Calculated properties

We ran HSEsol on wurtzite InN (P63mc) and found that its computed energy gap is 0.67 eV. Experimentally, InN (P63mc) has a band gap of 0.7 eV (approximate).
When ordered Si2.5Ge0.5N4 (Pm, #6) (+1.5% biaxial strain in the (001) plane) is calculated with HSE06@PBE, the computed energy gap is 5.19 eV.
We ran LDA on MnFeNi6 (P4/mmm) (+1% biaxial strain in the (100) plane) and found that its computed energy gap is 0.00 eV.
When beta-InSe is calculated with HSE, the computed energy gap is 1.21 eV. In the lab, it shows a band gap of 1.28 eV.